Computed values

We ran PET-OMat-S (machine-learned potential) on monoclinic Ta2WTiC2 (Pm, No. 6) and found that its E_f is -0.56 eV atom⁻¹.
When GaB4AsP3Sb (P1) is calculated with LDA (remark: doubtful: it includes the strain energy of another functional's geometry), the E_f is -0.12 eV atom⁻¹.
When tetragonal Co2GeS4 (I-42m, No. 121) is calculated with vdW-DF-cx (remark: doubtful: it includes the strain energy of another functional's geometry), the E_f is -0.32 eV atom⁻¹.
When hexagonal K2Ag2SeTe (P-6m2, No. 187) is calculated with AM05 (remark: doubtful: it includes the strain energy of another functional's geometry), the E_f is -0.61 eV atom⁻¹.
When trigonal SnPb3Ge4 (P3m1, No. 156) is calculated with r2SCAN, the E_f is 0.21 eV atom⁻¹.
We ran PET-OMat-S (machine-learned potential) on VNb5N6 (P-62m) and found that its E_f is -1.05 eV atom⁻¹.
When orthorhombic Pd5Cd (Cmmm, No. 65) is calculated with HSE06, the E_f is -0.28 eV atom⁻¹.
When cubic HfTaNbAu (F-43m, No. 216) is calculated with r2SCAN, the E_f is -0.07 eV atom⁻¹.
We ran PET-OMat-S (machine-learned potential) on orthorhombic TiNiB4 (Cmmm, No. 65) and found that its E_f is -0.44 eV atom⁻¹.
When Sc2HfCdC (P4/mmm) is calculated with HSE06, the E_f is -0.58 eV atom⁻¹.
When cubic TiTaMnNi (F-43m, No. 216) is calculated with MACE-MPA-0 (machine-learned potential), the E_f is -0.25 eV atom⁻¹.
We ran mBEEF on trigonal Ba3PbSn2O9 (P-3m1, No. 164) (remark: doubtful: it includes the strain energy of another functional's geometry) and found that its E_f is -2.27 eV atom⁻¹.
When CuAu-ordered CuInS2 (P-4m2) is calculated with HSE06, the E_f is -0.64 eV atom⁻¹. When CuInS2 (I-42d) is measured, the formation enthalpy is -222 kJ/mol (give or take 0.034, from 902 to 1,110 K, by Knudsen-cell mass spectrometry).
When NaBeP (P-6m2) is calculated with PBEsol, the E_f is -0.43 eV atom⁻¹.
When tetragonal LaHgBiO (P4/nmm, No. 129) is calculated with r2SCAN, the E_f is -1.68 eV atom⁻¹.
When LaGa3Al (I4mm) is calculated with r2SCAN+rVV10+SOC, the E_f is -0.53 eV atom⁻¹.
We ran HSE06 on trigonal MgPb2SSe2 (P-3m1, No. 164) (remark: doubtful: it includes the strain energy of another functional's geometry) and found that its E_f is -0.82 eV atom⁻¹.
We ran PBEsol on tetragonal NiAu4Cu2 (I4/mmm, No. 139) and found that its E_f is 0.04 eV atom⁻¹.
When tetragonal AgMn2AlO4 (I-42m, No. 121) is calculated with PBEsol (remark: not the ground state), the E_f is -1.52 eV atom⁻¹.
When triclinic I8Br3Cl (P1, No. 1) is calculated with PET-OMAD-S+D3(BJ) (machine-learned potential), the E_f is -0.50 eV atom⁻¹.
When Ga3AlP2N2 (Amm2) is calculated with r2SCAN, the E_f is -0.46 eV atom⁻¹.
When orthorhombic TiZn (Cmmm, No. 65) is calculated with HSE06 (remark: doubtful: it includes the strain energy of another functional's geometry), the E_f is -0.17 eV atom⁻¹.
When tetragonal NiAg2SnTe4 (I-42m, No. 121) is calculated with HSE06 (remark: doubtful: it includes the strain energy of another functional's geometry), the E_f is -0.12 eV atom⁻¹.
We ran SCAN on trigonal In4NP2Sb (P3m1, No. 156) (remark: doubtful: it includes the strain energy of another functional's geometry) and found that its E_f is -0.03 eV atom⁻¹.